Calculations on germanium carbide (Pm) with AM05 (remark: doubtful: it includes the strain energy of another functional's geometry) yield a ΔEf of 0.7 eV atom⁻¹. Calculations on PtPdSi (I-4m2) with r²SCAN yield a density of states N(E) averaged over approximately EF ± 0.2 eV of 0.405 states/eV per atom and a Fermi velocity averaged over the Fermi surface of 7.310 10⁵ m/s. Calculations on In4NPAs2 (Cm) (ε_biax = +2% in the (001) plane, all other strains zero) with GGA-PBE yield an energy difference ΔE with respect to the unstrained lattice of 8.323 meV atom⁻¹ and a mean biaxial stress (tension positive) of 2.557 GPa. With r2SCAN+rVV10, we obtain for SrAl2B2O7 (R32) an electron band mass of 0.53 m_0. With BLYP, we obtain for La3YO6 (Pm) (ε_biax = -1.5% in the (001) plane) (remark: doubtful) an electron band mass of 1.49 m_0. Measurements on unstrained SiO2 (rutile (stishovite), P42/mnm) find a highest zone-centre phonon of 967 cm⁻¹ (Raman scattering). Calculations on beta-cristobalite silicon dioxide (Fd-3m) (ε_biax = +1% in the (111) plane, all other strains zero) with PET-OMAD-S+D3(BJ) (machine-learned potential) (remark: without LO-TO splitting) yield a highest Γ-point phonon frequency of 1155 cm-1. Calculations on an atomically thin sheet of tungsten disulphide (in-plane εxx = εyy = +0.75%) with revPBE yield an ionization energy of 5.5 eV. With r²SCAN, we obtain for Mg2TlGa (F-43m) a density of states N(E) averaged over approximately EF ± 0.2 eV of 0.369 states/eV per atom. Calculations on ordered Si1.5Ge0.5C (P3m1) with LDA yield a ΔEf of 0.1 eV atom⁻¹. With r²SCAN, we obtain for an atomically thin sheet of ordered WS1.5Se0.5 (uniaxial strain εxx = +1%, x ∥ shortest lattice vector) (remark: doubtful) an ionization energy of 5.5 eV. With GGA-PBE, we obtain for ordered Cs0.5Rb0.5Au (P4/mmm) a ΔEf of -0.3 eV atom⁻¹. With GGA-PBEsol, we obtain for an atomically thin sheet of BiInSb4Te9 (remark: doubtful: the k-points may have missed a band edge, or a crossing of bands) an ionization energy of 5.0 eV. With GGA-PBEsol, we obtain for Ga2NP (R-3m) a cell volume per atom of 13 Å3/atom. With GGA-PBE, we obtain for ordered YSc0.5In0.25Ga0.25N2 (Pm) a cell volume per atom of 13 Å3/atom. With GGA-PBEsol, we obtain for ordered Cd0.8Hg0.2S (P3m1) (+1.6% strain along [0001], no Poisson relaxation) an average nearest-neighbor distance ⟨dNN⟩ of 2.542 Å, a minimum first-shell coordination distance d_min of Hg of 2.554 Å and a longest Hg bond length in the first coordination shell of 2.562 Å. Calculations on HfZr2TiO8 (C222) (+4.5% shear strain between [010] and [100]) with LDA yield a calculated minimum direct band gap of 2.983 eV. With HSE06@PBE, we obtain for SiGeP2O (P21) a calculated minimum direct band gap of 2.276 eV. Experiment gives Ag (Fm-3m) a volume of 16.87 Å³/atom (diffraction). With CHGNet 0.3.0 (machine-learned potential), we obtain for elemental silver (Fm-3m) a cell volume per atom of 18 Å3/atom. Calculations on ordered Mg0.5Zn0.5Te (P3m1) (ε_biax = +2.4% in the (0001) plane) with PBE+D3 yield an electron band mass of 0.12 m_0. Calculations on Mg3Pd3As4 (P-43m) with GGA-PBEsol yield a cell volume per atom of 21 Å3/atom. In experiments on unstrained TiTe2 (P-3m1), the volume is 26.76 Å³/atom (diffraction). With PBE+D3(BJ), we obtain for CdI2-type titanium ditelluride (ε_biax = +2% in the (0001) plane) a cell volume per atom of 26 Å3/atom. Calculations on SnSi5 (P2/m) with PET-OMAD-S (machine-learned potential) yield a compression modulus of 76 GPa. With GGA-PBE, we obtain for Zr7Nb2 (P-6m2) a ρ of 6.942 g/cc, an average nearest-neighbor distance ⟨dNN⟩ of 2.929 Å, a lattice parameter a of 4.984 Å, a lattice parameter c of 9.168 Å and a d_avg (Zr site to first-shell neighbours) of 3.174 Å. With PBE+D3(BJ), we obtain for ordered In0.25Ga0.75Te (P3m1) (ε_biax = +2% in the (0001) plane) an εzz (z normal to the (0001) plane) of -1.712 %.